* ZnIn2Se4 [I-4]: r2SCAN ΔHf -0.76 eV atom⁻¹
* Mn3FeSi4 [R3]: r2SCAN highest magnetic moment on any atom 2.11 μB, saturation magnetic polarisation Js 0.91 T, abs(P(EF)) 53 %, energy of the lowest non-ferromagnetic order relative to the ferromagnetic state 60 meV per magnetic atom
* Ho₅Ir₂O₁₂ (holmium iridium oxide) [C2/m]: r2SCAN (remark: 4f moments left out; the magnetic order is undecided) highest magnetic moment on any atom 0.65 μB, saturation magnetic polarisation Js 0.14 T, abs(P(EF)) 100 %, energy of the lowest non-ferromagnetic order relative to the ferromagnetic state 0.0 meV per magnetic atom
* Fe₅Ge₂ (iron germanide) [R-3m]: r2SCAN shear modulus 60 GPa, tensile modulus 158 GPa
* Nb₃H₂ (niobium hydride) [C2/m]: r2SCAN shear modulus 46 GPa, tensile modulus 128 GPa
* B2 VFe: r2SCAN bulk modulus B0 112 GPa [measured: bulk modulus = 176 GPa (ultrasonic pulse-echo)]
* Sc₇Ge₂Te₂ [C2/m]: r2SCAN V/N 22.2 Å3/atom
* Ba₂TeF₂(102) surface [I4/mmm]: r2SCAN surface energy γ 0.48 J m-2
* Na₂Zn₂Si₂O₇ [C222₁]: r2SCAN magnetic moment 0.00 Bohr magnetons per atom
* intermetallic SrAu₂Cd₅ [Immm]: r2SCAN magnetic moment 0.00 Bohr magnetons per atom
* YScO₂(O₂) [Cm]: r2SCAN ΔHf -3.16 eV atom⁻¹
* Rb3ZnH5 [I4/mcm]: r2SCAN ΔHf -0.31 eV atom⁻¹
* antifluorite sodium oxide, spin-unpolarized: r2SCAN V/N 13.8 Å3/atom [measured: Na2O (Fm-3m): volume = 14.25 Å³/atom (diffraction)]
* Ba(N₃)Cl [P2₁/m]: r2SCAN ΔHf -1.08 eV atom⁻¹
* lithium iodide (LiI) [P6₃mc]: r2SCAN+rVV10 magnetic moment 0.00 Bohr magnetons per atom
* PbNiF₆ (lead nickel fluoride) [R-3]: r2SCAN density ρ 5.90 g/cm3, decomposition energy (negative if stable) -30 meV/atom, E_coh 3.76 eV atom⁻¹
* SrZnSn2 [P21/m], (11-1) surface: r2SCAN E_vac − EF 3.70 eV
* LaCu₃Fe₄O₁₂ (lanthanum copper iron oxide) [Im-3]: r2SCAN+U density ρ 6.04 g/cm3, decomposition energy (negative if stable) 23 meV/atom
* TbPt2Sn [P63/mmc]: r2SCAN (remark: 4f moments left out) magnetic moment 0.00 Bohr magnetons per atom
* Ni₇Ge₄ (nickel germanide) [Imm2], (001) surface plane, spin-unpolarized: r2SCAN surface energy γ 1.59 J m-2
* β-magnesium pyrophosphate [C2/m]: AFQMC on cohesion (with the RPA's size correction) AFQMC cohesive energy 5.47 eV atom⁻¹, correlation fraction of the cohesive energy (E_coh^corr/E_coh) 34 %
* ScCo₃SiC [P6/mmm]: r2SCAN ΔHf -0.41 eV atom⁻¹
* Sc₃RhC₄ (scandium rhodium carbide) [C2/m]: r2SCAN density ρ 5.12 g/cm3, decomposition energy (negative if stable) -28 meV/atom, E_coh 6.62 eV atom⁻¹, electronic density of states at the Fermi level N(EF) 0.19 per eV per atom
* ZrMo₂ Laves phase(210) surface: r2SCAN surface energy γ 2.86 J m-2
* C6H4P4N2F8 [P-1]: r2SCAN r2SCAN electronic dielectric constant 2.49
* Nb3N2 [R-3c]: r2SCAN shear modulus 130 GPa, tensile modulus 339 GPa
* CaGaGeH [P3m1]: r2SCAN density ρ 4.36 g/cm3, decomposition energy (negative if stable) -21 meV/atom, E_coh 3.31 eV atom⁻¹
* YFe₂Si₂ (yttrium iron silicide) [I4/mmm], (001) surface plane: r2SCAN surface energy γ 1.99 J m-2
* Zr3Tc2Zn [P-3m1], (10-10) surface: r2SCAN surface energy γ 2.07 J m-2
* intermetallic PaZn₃ [P6₃/mmc]: r2SCAN ΔHf -0.06 eV atom⁻¹
* BaCuScS3 [Cmcm], (130) surface: r2SCAN ionization potential 4.03 eV
* Sr₂Mg(CO₃)₃ [P31c]: r2SCAN density ρ 3.41 g/cm3, decomposition energy (negative if stable) 28 meV/atom, E_coh 5.93 eV atom⁻¹